DFT results

Within MACE-MPA-0 (machine-learned potential), NbMoN2 (P63/mmc) (+1.6% axial strain in the [0001] direction) is found to have a volume of 10.5 Å³/atom.
Measurements on ZnS (8-layer polytype, P63mc) at ambient pressure find a volume of 19.71 Å³/atom (diffraction). Within SevenNet-0+D3(BJ) (machine-learned potential), 8H-ZnS (8 GPa) is found to have a volume of 17.9 Å³/atom.
A two-dimensional structure of GeC (εxx = +1.6%, other strain components zero, x ∥ shortest lattice vector) was studied in PBEsol, where its calculated band gap equals 2.04 eV.
When TaVO5 (Pnma) is measured, the volume is 16.19 Å³/atom (diffraction). TaVO5 (C2/m) was studied in PET-MAD-S 1.6 (machine-learned potential), where its volume equals 16.9 Å³/atom.
wurtzite CdS (P63mc) was studied in PBE, where its lowest optical phonon at the zone centre (negative if imaginary) equals 40.97 cm⁻¹.
Within PBE, ordered Hf0.4Zr0.6N (R-3m) (+0.5% axial strain in the [010] direction) is found to have a calculated band gap of 0.00 eV.
Measurements on LaAlO3 (perovskite) find a band gap of 5.6 eV (d-state bandgap). LaAlO3 (P3m1) was studied in HSE06, where its calculated band gap equals 3.48 eV.
Ba2PbTiO6 (Fm-3m) was studied in PBEsol, where its bulk modulus equals 147 GPa.
KW3O9 (P6mm) was studied in PBEsol (remark: doubtful: it includes the strain energy of another functional's geometry), where its formation energy equals -2.27 eV/atom.
KLaTe2 (R-3m) (ε = +3% along [1-100], all other strain components zero) was studied in HSE06@PBE, where its calculated band gap equals 2.30 eV.
Within PW91, Ta2O5 (Pmm2) ((001) in-plane biaxial strain of +1.2%) is found to have a hole mass (harmonic mean over directions) of 1.852 m_e.
Within PBEsol, Rb2Ca2Cl5Br (Cmmm) is found to have a volume of 31.1 Å³/atom.
ordered Hf0.5Ti0.5S2 (P-3m1) ((0001) in-plane biaxial strain of -2%) was studied in optB88-vdW, where its energy relative to the unstrained cell equals 9.554 meV/atom and its mean in-plane stress, positive in tension equals -3.615 GPa.
Within PBEsol, Ti2O3 (R-3c) (on the lattice of Fe2O3) (remark: doubtful) is found to have a density of states within about 0.2 eV of the Fermi level of 0.322 states/eV per atom.
Within PBEsol, CoPt2Ni (Cmmm) (-1% biaxial strain in the (010) plane) is found to have a volume of 12.8 Å³/atom.
Within vdW-DF-cx, SnSb (P6/mmm) is found to have a density of states within about 0.2 eV of the Fermi level of 0.516 states/eV per atom and a mean Fermi velocity of 13.50 10⁵ m/s.
BiTiO3 (Pm-3m) (at 2 GPa) was studied in PET-MAD-S 1.6 (machine-learned potential), where its volume equals 11.9 Å³/atom.
Within HSE06@PBE, GeSi2N4 (Cc) (-2.4% axial strain in the [010] direction) is found to have a calculated band gap of 4.85 eV.
Within LDA, CaAu2ZrSe4 (I-4m2) is found to have a density of states within about 0.2 eV of the Fermi level of 0.307 states/eV per atom.
In experiments on unstrained La2CoO4 (Cmce), the volume is 13.50 Å³/atom (diffraction). Within PBEsol, La2CoO4 (I4/mmm) (+2% biaxial strain in the (001) plane) is found to have a volume of 13.1 Å³/atom.
ordered Ge0.75Si0.25 (P-3m1) (+0.8% axial strain in the [0001] direction) was studied in Tersoff (force field) (remark: without LO-TO splitting), where its highest zone-center phonon frequency equals 427 cm-1.
Experimentally, LaFeO3 (perovskite, Pnma) has a density of 6.631 g/cm³ (from unit-cell volume). LaFeO3 (Imma) was studied in LDA, where its density equals 7.481 g/cm³, its mean distance to the nearest neighbour equals 2.007 Å, its lattice constant a equals 5.321 Å, its lattice constant b equals 7.521 Å, its lattice constant c equals 5.386 Å and its mean distance from the Fe site to its 6 nearest neighbours equals 1.902 Å.
In2AlP2As (P3m1) (at 0.5 GPa) was studied in PBE, where its change in volume equals -0.791 %.
Co2Ni2GeSi3 (Pm) (in the unit cell of Co2Pt2GeSi3) was studied in PBEsol, where its mean distance to the nearest neighbour equals 2.337 Å and its mean distance from the Ni site to its 10 nearest neighbours equals 2.606 Å.
Within GFN1-xTB (tight binding), HfZrTi2S8 (Cmm2) ((001) in-plane biaxial strain of +1%) (remark: doubtful: the gap is so narrow that the bands may be inverted) is found to have a mean electron effective mass of 2.90 m_e.
Within LDA, BaPd5 (P6/mmm) ([11-20]–[1-100] shear strain: +4.5%) is found to have a mean distance to the nearest neighbour of 2.722 Å, a shortest distance from Pd to its first shell of neighbours of 2.636 Å and a longest distance from Pd to its first shell of neighbours of 2.770 Å.
Ti4Nb4C5 (Cm) ((001) in-plane biaxial strain of +1.2%) was studied in PET-OMat-S (machine-learned potential), where its energy relative to the unstrained cell equals 4.403 meV/atom and its mean in-plane stress, positive in tension equals 4.440 GPa.
Measurements on HfRu (Pm-3m) find a volume of 16.77 Å³/atom (diffraction). Within MACE-MPA-0 (machine-learned potential), B2 HfRu is found to have a volume of 17.1 Å³/atom.
Within PBEsol, Ti2WMoAl12 (I4/mmm) (6 GPa) is found to have a lattice constant a of 5.287 Å, a lattice constant c of 16.56 Å, a density of 5.017 g/cm³, a mean distance to the nearest neighbour of 2.643 Å, a shortest distance from Al to its first shell of neighbours of 2.643 Å and a longest distance from Al to its first shell of neighbours of 2.801 Å.
Ca2In2O5 (Ima2) was studied in r2SCAN, where its calculated band gap equals 1.52 eV.
Si2GeO6 (C2) ((001) in-plane biaxial strain of +2.25%) was studied in PBEsol (remark: doubtful), where its hole mass (harmonic mean over directions) equals 3.176 m_e.
Mg5ZnO6 (P31m) (+3% biaxial strain in the (10-10) plane) was studied in PBEsol, where its energy relative to the unstrained cell equals 11.40 meV/atom and its mean in-plane stress, positive in tension equals 5.475 GPa.